First-principles data

Ge4SiS6 (Cc); DD-RSH-CAM with spin-orbit coupling; calculated band gap: 2.36 eV
Ti4ON4 (I4/mmm, #139); DFT-r2SCAN; calculated band gap: 0.00 eV
TaCuCs2Se4 (Fddd, #70); DFT-HSE06; calculated band gap: 2.89 eV
shandite-type In2Ni3Se2; DFT-PBEsol; calculated band gap: 0.00 eV
B1 lanthanum mononitride; DFT-HSE06; calculated band gap: 0.74 eV
HfLu3N4 (Pm-3m, #221); DFT-PBEsol; calculated band gap: 0.00 eV
CuCdBS3 (Cc); DD-RSH-CAM with spin-orbit coupling; calculated band gap: 2.61 eV
Lu2Pb2O5 (P-4m2, #115); DFT-HSE06; calculated band gap: 2.73 eV
SnTi2SrO6 (R3m, #160); DFT-r2SCAN; calculated band gap: 1.80 eV
mullite-type Mn2GdO5; DFT-HSE06; calculated band gap: 3.04 eV
lead monotelluride (P63/mmc, #194); DFT-HSE06; calculated band gap: 0.92 eV [experiment: PbTe (phase not stated): band gap = 0.31 eV (300 K, at L point)]
HgCs2SiTe4 (C2/c, #15); r2SCAN+rVV10; calculated band gap: 1.30 eV
AlBe4Pt (R-3m, #166); DFT-r2SCAN; calculated band gap: 0.00 eV
Ca2Ba3Ge2N6 (C2/m, #12); DFT-HSE06; calculated band gap: 2.86 eV
NaLiYScSeS3 (R3m); DFT-HSE06; calculated band gap: 2.41 eV
ReRu2GaGe4 (P-4n2); DFT-HSE06; calculated band gap: 1.30 eV
BeTe (P42/mnm); DFT-HSE06; calculated band gap: 2.63 eV [experiment: BeTe (F-43m): band gap = 2.8 eV]
AlGe2Te (P-3m1, #164); DFT-HSE06; calculated band gap: 1.19 eV
mercury(I) molybdate (C2/c, #15); DFT-HSE06; calculated band gap: 3.16 eV
GeIrSe (Pbca); DD-RSH-CAM with spin-orbit coupling; calculated band gap: 1.07 eV
dicalcium stannate (Pbam, #55); r2SCAN+rVV10; calculated band gap: 3.50 eV [experiment: band gap = 5.05 eV]
Ga2MnGeN4 (I-42m, #121); DFT-HSE06; calculated band gap: 2.37 eV
Al6Ga3Sb5As4 (C2, #5); DFT-HSE06; calculated band gap: 1.73 eV
magnesium silicon diphosphide (Pna21, #33); HSEsol; calculated band gap: 2.45 eV [experiment: MgSiP2 (chalcopyrite, I-42d): band gap = 2.34 eV (UV-vis-NIR transmittance)]
tetragonal lanthanum orthovanadate; DFT-HSE06; calculated band gap: 4.58 eV [experiment: LaVO4 (monoclinic monazite, P21/c): band gap = 3.4 eV (powder, 300 K, diffuse reflectance)]
Mg2Sb3(BF4)4F9 (P3); r2SCAN+rVV10; calculated band gap: 5.86 eV
SnPtTe2Cl2 (R-3m, #166); DFT-HSE06; calculated band gap: 1.18 eV
HgSrNaKSbAs (Pmc21, #26); DFT-HSE06; calculated band gap: 0.63 eV
Pd3P2Se6S2 (P-3m1, #164); DFT-HSE06; calculated band gap: 2.13 eV
Ca3HgTi4O12 (P42mc); r2SCANh; calculated band gap: 2.83 eV
Ta2ZnCuCaN5 (Cc, #9); DFT-HSE06; calculated band gap: 2.78 eV
Pd2B2O5 (Pmma); DFT-HSE06; calculated band gap: 2.35 eV